HSE03 gives chalcopyrite SnZnSb₂ (110) (6.7 Å thick layer) a VBM depth below vacuum of 4.8 eV.
HSE06@PBE gives a thin (0001)-oriented layer of SiO₂ (thickness ~13 Å, Se replacing the outermost O atoms) a VBM depth below vacuum of 7.2 eV.
r²SCAN predicts that SnMgSTe (11-20) in R3m, rhombohedral (6.1 Å thick layer) has a VBM depth below vacuum of 5.0 eV.
HSE06 gives a thin (11-20)-oriented layer of BiNaS₂ (approx. thickness: 8 Å, orientation: {110} (parent cubic basis), substitution: Sb for outermost Bi) a VBM depth below vacuum of 5.3 eV.
r2SCAN+D4 gives bct C (101) in I4/mmm, tetragonal (4.3 Å layer with hydrogen surface passivation) a VBM depth below vacuum of 3.7 eV.
HSE06@PBE gives TaAlO₄ (110) in I4₁md, tetragonal (4.6 Å thick layer) a VBM depth below vacuum of 9.3 eV.
r²SCAN predicts that an isolated sheet of GeSSe in P3m1, trigonal (thickness of 3 layers) (remark: doubtful) has a VBM depth below vacuum of 6.3 eV.
r²SCAN predicts that the (10-11) surface of ilmenite NaSbO3 in R-3 (13.5 Å film) has a VBM depth below vacuum of 6.7 eV.
PBE gives a sheet of MoTe2 a VBM depth below vacuum of 4.8 eV.
PBEsol predicts that an isolated sheet of VTaO₅ in P2₁/m, monoclinic (1-layer) has a VBM depth below vacuum of 8.6 eV.
HSE06@PBE predicts that the (100) surface of matlockite (PbFCl) in P4/nmm (6.1 Å film) has a VBM depth below vacuum of 7.0 eV.
As measured, InSb (F-43m) has an ionisation energy of 4.77 eV. HSE06 predicts that wurtzite InSb (11-20) (9.4 Å thick layer) has a VBM depth below vacuum of 5.1 eV.
r²SCAN gives ScB₂N₃ (110) in C2/m, monoclinic (7.6 Å thick layer) a VBM depth below vacuum of 5.1 eV.
PBEsol gives a thin (001)-oriented layer of SrO (thickness ~13 Å, Mn replacing the outermost Sr atoms) a VBM depth below vacuum of 5.0 eV.
HSE06 gives the (10-10) surface of Ge3Si in P63mc (13.7 Å film, hydrogen-capped) a VBM depth below vacuum of 4.8 eV.
HSE06@PBE predicts that rutile GeO₂ (001) (7.3 Å thick layer) has a VBM depth below vacuum of 8.5 eV.
r2SCAN+D4 predicts that an isolated sheet of GaInSe₂ in R3m, rhombohedral (thickness of 4 layers) (remark: doubtful) has a VBM depth below vacuum of 5.9 eV.
PBE predicts that the (11-20) surface of ilmenite-type ZnTiO3 in R-3 (7.6 Å film) has a VBM depth below vacuum of 7.0 eV.
PBEsol gives the (100) surface of PbSnSTe in Pmmn (8.7 Å film) a VBM depth below vacuum of 4.2 eV.
PBE gives wurtzite SiGe (10-10) (3.4 Å layer with hydrogen surface passivation) a VBM depth below vacuum of 4.9 eV.
Experiment gives TiO2 (anatase, I41/amd) an ionisation energy of 7.3 eV (valence band maximum relative to vacuum). HSEsol gives TiO₂ (10-11) in P6₂22, hexagonal (7.8 Å thick layer) a VBM depth below vacuum of 9.0 eV.
LDA predicts that an isolated sheet of PtSn₂ZrSe₈ in P2/m, monoclinic (1-layer) has a VBM depth below vacuum of 5.9 eV.
PBE+D3(BJ) predicts that an isolated sheet of HgMgI₄ in P2₁/m, monoclinic (1-layer) has a VBM depth below vacuum of 6.1 eV.
Measurements on SnSe (orthorhombic (GeS-type, Pnma)) find an ionisation energy of 4.92 eV ((100) face, XPS secondary cut-off). r²SCAN predicts that an isolated sheet of alpha-SnSe (thickness of 3 layers) has a VBM depth below vacuum of 4.5 eV.
PBE+D3(BJ) gives an isolated sheet of Sb₂SeTe₂ in R-3m, rhombohedral (thickness of 3 layers) (remark: doubtful) a VBM depth below vacuum of 4.5 eV.
LDA predicts that the (001) surface of Na3HF2 in C2/m (12.7 Å film) has a VBM depth below vacuum of 4.7 eV.
HSE06 gives the (110) surface of Mg3ZnO4 in P4/mmm (4.3 Å film) a VBM depth below vacuum of 6.0 eV.
PBE0@PBE predicts that Al₂GaInN₄ (100) in I-4, tetragonal (4.5 Å thick layer) has a VBM depth below vacuum of 5.5 eV.
LDA predicts that an isolated sheet of 6R-PbI₂ (thickness of 4 layers) has a VBM depth below vacuum of 6.5 eV.
PBE+D3(BJ) gives an isolated sheet of Sn₄Se₅S₃ in Cm, monoclinic (thickness of 2 layers) (remark: doubtful) a VBM depth below vacuum of 6.1 eV.
PBE+D3(BJ) predicts that a sheet of SiP2 in Pbam (1 layer) has a VBM depth below vacuum of 5.4 eV.
As measured, SnO2 (P42/mnm) has an ionisation energy of 7.9 eV. r²SCAN predicts that rutile SnO₂ (100) in P4₂/mnm, tetragonal (9.5 Å thick layer) has a VBM depth below vacuum of 8.5 eV.